[PBE0@PBE] tungsten molybdenum sulfide (WMoS4) in P-3m1: computed smallest direct gap = 2.910 eV; vs experiment: WMoS4 (alloy, P63/mmc): smallest direct gap = 1.92 eV (80 K, reflectance)
[DFT-PBEsol] Cd6SSe5 in P3m1: computed smallest direct gap = 0.431 eV
[GW (G0W0@LDA)] SnSiO4 in F-43m: computed smallest direct gap = 6.149 eV
[GW (G0W0@PBE)] indium aluminum phosphide (In3AlP4) in Cm: computed smallest direct gap = 1.732 eV; vs experiment: In3AlP4 (alloy, P63mc): band gap = 2.05 eV (nanostructure, 300 K, cathodoluminescence)
[WC] YSc3InN5 in R3m, +2.4% biaxial strain in the (0001) plane: computed smallest direct gap = 1.390 eV
[DFT (LDA)] Bi2O2Se in I4/mmm, under +4.5% shear between [100] and [001]: computed smallest direct gap = 1.309 eV
[PBE0@PBE] SiP, sheet, on the lattice of GeP: computed smallest direct gap = 3.057 eV
[WC] sodium copper sulfide (NaCuS) in P4/nmm, +3% (001) biaxial strain: computed smallest direct gap = 0.286 eV
[HSE06@PBE] GaBaBO3H2 in P6_3/m: computed smallest direct gap = 5.371 eV
[DFT-r2SCAN] orthorhombic TiLa2O5, +2% (001) biaxial strain, out-of-plane dimension fixed: computed smallest direct gap = 3.984 eV
[DFT (LDA)] lead tin oxide (PbSn3O4) in Cm: computed smallest direct gap = 1.473 eV
[DFT-r2SCAN] Sn2S3Se in Imm2, uniaxial strain ∥ [100]: -1.2%: computed smallest direct gap = 0.938 eV
[HSE06@PBE] lanthanum yttrium oxide (La3YO6) in Pm, -0.5% (001) biaxial strain: computed smallest direct gap = 5.733 eV
[DFT-HSE06] HfSi5N8 in Pm: computed smallest direct gap = 4.364 eV
[DFT-r2SCAN] tin magnesium oxide (SnMgO2) in P4mm: computed smallest direct gap = 2.096 eV
[DFT-HSE06] potassium copper bismuth iodide (K2CuBiI6) in Fm-3m: computed smallest direct gap = 1.977 eV
[DFT-PBEsol] Al3PN2 in Cmc2_1: computed smallest direct gap = 2.483 eV
[DFT-PBEsol] Cd3Zn3S5Se in P3m1: computed smallest direct gap = 1.129 eV
[HSE06@PBE] BaHfO2F2 in R3m: computed smallest direct gap = 6.393 eV
[GW (G0W0@PBE)] CdI2-type MgBr2 in P-3m1: computed smallest direct gap = 6.399 eV; vs experiment: band gap = 8.2 eV
[GW (G0W0@PBEsol)] 4H-SiC in P63mc: computed smallest direct gap = 4.284 eV; vs experiment: SiC (cubic, F-43m): smallest direct gap = 6.0 eV (300 K)
[HSE06@PBE] indium selenide (InSe), 2D sheet: computed smallest direct gap = 2.469 eV
[DFT-HSE06] ZrSiO4 in C2: computed smallest direct gap = 6.400 eV
[DFT-r2SCAN] indium gallium aluminum antimonide (InGaAlSb3) in P3m1, uniaxial strain ∥ [11-20]: +1.2% (remark: doubtful: the gap is so narrow that the bands may be crossed or inverted): computed smallest direct gap = 0.119 eV
[HSE06@PBE] Zn6SSe3Te2 in P3m1, under an applied pressure of 1.5 GPa: computed smallest direct gap = 1.190 eV
[DFT-PBE] wurtzite AlN in P63mc, -1.5% uniaxial strain along [11-20]: computed smallest direct gap = 4.161 eV; vs experiment: unstrained AlN (P63mc): band gap = 6.28 eV
[B3LYP] CdMg4O5 in I-4m2, -0.8% biaxial strain in the (001) plane: computed smallest direct gap = 3.756 eV
[DFT-PBE] gallium sulfide (GaS) in I4/mcm, under an applied pressure of 2 GPa (remark: doubtful: the gap is so narrow that the bands may be crossed or inverted): computed smallest direct gap = 0.107 eV; vs experiment: GaS (hexagonal, P63/mmc) at ambient pressure: smallest direct gap = 3.05 eV
[DFT-PBEsol] magnesium zinc oxide (Mg5ZnO6) in P31m, under +0.75% shear between [11-20] and [0001]: computed smallest direct gap = 2.793 eV
[GW (G0W0@PBE)] rutile-type SiO2, under +0.75% shear between [110] and [001]: computed smallest direct gap = 7.858 eV; vs experiment: unstrained SiO2 (P42/mnm): optical gap = 8.75 eV (single crystal, 290 K, optical absorption threshold)
[DFT-r2SCAN] calcium gallium arsenide (Ca5Ga2As6) in Pbam: computed smallest direct gap = 0.380 eV
[DFT-r2SCAN] antiperovskite PbCa3O in Pm-3m: computed smallest direct gap = 0.197 eV